NbWCdKO6 [F-43m]
functional: PET-OMat-S (machine-learned potential)
longitudinal acoustic velocity (polycrystalline average): 6.279 km s⁻¹
transverse sound velocity v_t of the polycrystalline aggregate: 3.199 km s⁻¹
elastic Debye temperature θ_D: 452.0 K

L1₂-ordered AgPt3
functional: EAM (force field)
longitudinal acoustic velocity (polycrystalline average): 4.245 km s⁻¹
transverse sound velocity v_t of the polycrystalline aggregate: 1.843 km s⁻¹
elastic Debye temperature θ_D: 250.9 K

periclase (MgO)
functional: PET-OMat-S (machine-learned potential)
longitudinal acoustic velocity (polycrystalline average): 9.420 km s⁻¹
transverse sound velocity v_t of the polycrystalline aggregate: 5.794 km s⁻¹
elastic Debye temperature θ_D: 894.4 K
experiment: longitudinal speed of sound = 9.771 km/s (polycrystal, 99.95% dense, 295 K, ultrasonic interferometry), transverse speed of sound = 6.041 km/s (periclase, single crystal, 298 K, isotropic average from single-crystal data), Debye temperature = 942 K (298 K, from elastic constants, sound velocities)

cubic HfSrO3 [Pm-3m], P = 12 GPa
functional: GGA-PBE
longitudinal acoustic velocity (polycrystalline average): 6.827 km s⁻¹
transverse sound velocity v_t of the polycrystalline aggregate: 3.819 km s⁻¹
elastic Debye temperature θ_D: 533.5 K
experiment: HfSrO3 (orthorhombic perovskite, Pnma) at ambient pressure: longitudinal speed of sound = 6118 m/s (ceramic, 298 K, 91% dense, ultrasonic pulse-echo), transverse speed of sound = 3531 m/s (ceramic, 298 K, 91% dense, ultrasonic pulse-echo), Debye temperature = 490 K (ceramic, from elastic constants, 91% dense, ultrasonic pulse-echo)

BiGa [F-43m], fixed GaSb cell
functional: PBE+D3(BJ)
longitudinal acoustic velocity (polycrystalline average): 3.482 km s⁻¹
transverse sound velocity v_t of the polycrystalline aggregate: 1.694 km s⁻¹
elastic Debye temperature θ_D: 184.0 K

TaRuBa2O6 [Fm-3m]
functional: MACE-MPA-0 (machine-learned potential)
longitudinal acoustic velocity (polycrystalline average): 5.701 km s⁻¹
transverse sound velocity v_t of the polycrystalline aggregate: 2.970 km s⁻¹
elastic Debye temperature θ_D: 412.2 K

zinc-blende HgSe [F-43m]
functional: r²SCAN
longitudinal acoustic velocity (polycrystalline average): 2.947 km s⁻¹
transverse sound velocity v_t of the polycrystalline aggregate: 1.316 km s⁻¹
elastic Debye temperature θ_D: 143.0 K
experiment: Debye temperature = 151 K (zincblende, from elastic constants, low-temperature limit)

Zr4CN3 [Pm-3m]
functional: PET-MAD-S 1.6 (machine-learned potential)
longitudinal acoustic velocity (polycrystalline average): 7.620 km s⁻¹
transverse sound velocity v_t of the polycrystalline aggregate: 4.607 km s⁻¹
elastic Debye temperature θ_D: 655.6 K

ordered Ta0.875Nb0.125 [Im-3m]
functional: PET-MAD-S 1.6 (machine-learned potential)
longitudinal acoustic velocity (polycrystalline average): 3.345 km s⁻¹
transverse sound velocity v_t of the polycrystalline aggregate: 1.429 km s⁻¹
elastic Debye temperature θ_D: 182.9 K

InAgK2F6 [Fm-3m]
functional: PET-OMat-S+D3(BJ) (machine-learned potential)
longitudinal acoustic velocity (polycrystalline average): 3.876 km s⁻¹
transverse sound velocity v_t of the polycrystalline aggregate: 1.521 km s⁻¹
elastic Debye temperature θ_D: 196.5 K

ordered Ge0.5Sn0.5O2 [F-43m]
functional: rigid-ion Morse (force field)
longitudinal acoustic velocity (polycrystalline average): 6.479 km s⁻¹
transverse sound velocity v_t of the polycrystalline aggregate: 2.670 km s⁻¹
elastic Debye temperature θ_D: 309.0 K

ScInN2 [Fd-3m]
functional: GGA-PBE
longitudinal acoustic velocity (polycrystalline average): 7.009 km s⁻¹
transverse sound velocity v_t of the polycrystalline aggregate: 3.963 km s⁻¹
elastic Debye temperature θ_D: 569.2 K

rock-salt PbTe [Fm-3m]
functional: PET-OMAD-S (machine-learned potential)
longitudinal acoustic velocity (polycrystalline average): 2.816 km s⁻¹
transverse sound velocity v_t of the polycrystalline aggregate: 1.543 km s⁻¹
elastic Debye temperature θ_D: 159.0 K
experiment: longitudinal speed of sound = 2910 m/s, or 2.91 km/s (rock-salt, ultrasonic), transverse speed of sound = 1600 m/s, or 1.6 km/s (NaCl type), Debye temperature = 127 K (NaCl type, 298 K, diffraction, X-ray Debye-Waller factors)

NbMo [Pm-3m]
functional: GGA-PBEsol
longitudinal acoustic velocity (polycrystalline average): 6.032 km s⁻¹
transverse sound velocity v_t of the polycrystalline aggregate: 3.024 km s⁻¹
elastic Debye temperature θ_D: 398.3 K
experiment: Nb0.5Mo0.5 (alloy, bcc, Im-3m): Debye temperature = 380 K (calorimetric)

HfN [P63/mmc]
functional: GGA-PBEsol
longitudinal acoustic velocity (polycrystalline average): 5.803 km s⁻¹
transverse sound velocity v_t of the polycrystalline aggregate: 3.247 km s⁻¹
elastic Debye temperature θ_D: 473.0 K
experiment: HfN (B1, Fm-3m): Debye temperature = 421 K (calorimetric, computed per mole of metal atoms only, low-temperature specific heat)

B2 CsCl
functional: SevenNet-0 (machine-learned potential)
longitudinal acoustic velocity (polycrystalline average): 2.370 km s⁻¹
transverse sound velocity v_t of the polycrystalline aggregate: 1.232 km s⁻¹
elastic Debye temperature θ_D: 122.8 K
experiment: longitudinal speed of sound = 2.82 km/s (CsCl type, 286 K, Hill average from single-crystal constants, ultrasonic pulse), transverse speed of sound = 1.576 km/s (CsCl type, 293 K, Hill average from single-crystal constants, ultrasonic pulse), Debye temperature = 180 K (calorimetric, approximate high-temperature limit)

TaSi [Fm-3m]
functional: MACE-MPA-0 (machine-learned potential)
longitudinal acoustic velocity (polycrystalline average): 4.862 km s⁻¹
transverse sound velocity v_t of the polycrystalline aggregate: 3.111 km s⁻¹
elastic Debye temperature θ_D: 401.2 K

NaCl-type AlP
functional: r²SCAN
longitudinal acoustic velocity (polycrystalline average): 7.825 km s⁻¹
transverse sound velocity v_t of the polycrystalline aggregate: 4.276 km s⁻¹
elastic Debye temperature θ_D: 562.6 K
experiment: AlP (F-43m): Debye temperature = 687 K (300 K)

Pm [Fm-3m]
functional: MACE-MPA-0 (machine-learned potential)
longitudinal acoustic velocity (polycrystalline average): 2.969 km s⁻¹
transverse sound velocity v_t of the polycrystalline aggregate: 1.762 km s⁻¹
elastic Debye temperature θ_D: 178.3 K

cubic MoSrO3
functional: PET-OMat-S (machine-learned potential)
longitudinal acoustic velocity (polycrystalline average): 6.217 km s⁻¹
transverse sound velocity v_t of the polycrystalline aggregate: 3.010 km s⁻¹
elastic Debye temperature θ_D: 423.5 K
experiment: Debye temperature = 510 K (polycrystal, 89% dense, from elastic constants, ultrasonic pulse-echo sound speeds)

Tl3Gd [Pm-3m]
functional: PET-OMat-S (machine-learned potential)
longitudinal acoustic velocity (polycrystalline average): 2.549 km s⁻¹
transverse sound velocity v_t of the polycrystalline aggregate: 1.380 km s⁻¹
elastic Debye temperature θ_D: 151.2 K

B1 ScN
functional: GGA-PBE
longitudinal acoustic velocity (polycrystalline average): 9.788 km s⁻¹
transverse sound velocity v_t of the polycrystalline aggregate: 6.062 km s⁻¹
elastic Debye temperature θ_D: 882.2 K
experiment: Debye temperature = 721 K

MgCsF3 [Pm-3m]
functional: PET-OMat-S (machine-learned potential)
longitudinal acoustic velocity (polycrystalline average): 4.936 km s⁻¹
transverse sound velocity v_t of the polycrystalline aggregate: 2.817 km s⁻¹
elastic Debye temperature θ_D: 374.6 K

ordered Ga0.5Al0.5Ru [Fm-3m]
functional: PET-OMat-S (machine-learned potential)
longitudinal acoustic velocity (polycrystalline average): 5.946 km s⁻¹
transverse sound velocity v_t of the polycrystalline aggregate: 3.181 km s⁻¹
elastic Debye temperature θ_D: 441.9 K